DFT results

Measurements on Ge0.25Si0.75 (diamond-type random alloy, Fd-3m) find a highest zone-centre phonon of 502 cm⁻¹ (film, 300 K, Raman scattering). Calculations on ordered Ge0.25Si0.75 (space group No. 156) (biaxial ε∥ = -1%, (10-10) plane) with SevenNet-0 (machine-learned potential) (remark: without LO-TO splitting) yield a top optical phonon of 398 cm-1.
With PET-MAD-S 1.6 (machine-learned potential), we obtain for Li2AgAl (space group No. 225) (remark: without LO-TO splitting) a top optical phonon of 403 cm-1.
With GGA-PBEsol, we obtain for Al2ScN3 (space group P3m1) (remark: without LO-TO splitting) a top optical phonon of 802 cm-1.